Simulation summary

| compound | symmetry | system | experiment | theory | volume [Å³/atom] |
|---|---|---|---|---|---|
| Ta2O5 | Cmmm | started as Cmmm | Ta2O5 (Pmmm): volume = 12.73 Å³/atom (diffraction) | CHGNet 0.3.0+D3(BJ) (machine-learned potential) | 14.0 |
| TiCr3Al2C2 | P3m1 | - | - | MACE-MPA-0 (machine-learned potential) | 11.7 |
| hexagonal VBC | P-6m2 | - | - | DFT (r2SCAN) | 7.7 |
| Ca2TiMnBi4 | P-4m2 | - | - | PET-OMat-S (machine-learned potential) | 27.9 |